Calculations on Mg$_3$PAs in Pmm2, #25 (+3% equibiaxial strain in (010)) with GW (G0W0 from PBE) yield a calculated smallest direct gap of 1.905 eV.

Calculations on GeSi$_5$C$_5$Sn in R3, #146 (-1% equibiaxial strain in (0001)) with DFT-PBEsol yield a calculated smallest direct gap of 2.130 eV.

In experiments on CdLu2S4 (Fd-3m), the band gap is 2.5 eV (powder, 300 K, optical). Calculations on CdLu2S4 in Fd-3m with HSE06@PBE yield a calculated smallest direct gap of 2.125 eV.

Calculations on Li$_4$NH in I4$_1$/a, #88 with HSE06@PBE yield a calculated smallest direct gap of 3.498 eV.

With PBE0, we obtain for Sc$_2$S$_2$Se in I$\bar{4}$m2, #119 (under 1.5 GPa pressure) a calculated smallest direct gap of 2.009 eV.

In the lab, unstrained SiO2 (P42/mnm) shows an optical gap of 8.75 eV (single crystal, 290 K, optical absorption threshold). Calculations on α-quartz SiO$_2$ in P3$_2$21, #154 ((11$\bar{2}$0) biaxial strain, ε$_∥$ = +1.5%, ε$_⊥$ = 0) with PBE+D3(BJ) yield a calculated smallest direct gap of 6.005 eV.

As measured, SnO2 (tetragonal, P42/mnm) at ambient pressure has a band gap of 3.6 eV. Calculations on pyrite-type SnO$_2$ (under 4 GPa pressure) with HSE06@PBE yield a calculated smallest direct gap of 2.450 eV.

With GW (G0W0 from PBE), we obtain for Zr$_3$HfO$_8$ in P$\bar{4}$m2, #115 a calculated smallest direct gap of 5.709 eV.

Measurements on GaAs (F-43m) at ambient pressure find a band gap of 1.43 eV (bulk). With WC, we obtain for wurtzite GaAs in P6$_3$mc, #186 (under 2 GPa pressure) a calculated smallest direct gap of 0.533 eV.

Calculations on BiSb3Se4Te2 in Pm with PBE+D3(BJ) yield a calculated smallest direct gap of 0.255 eV.

Calculations on SnGeSb$_4$Se$_8$ in Cm, #8 (uniaxially strained by +1% along [100]) with DFT-PBE yield a calculated smallest direct gap of 0.239 eV.

Calculations on KYS2 in R-3m (+1% uniaxial strain along [11-20]) with LAK yield a calculated smallest direct gap of 3.651 eV.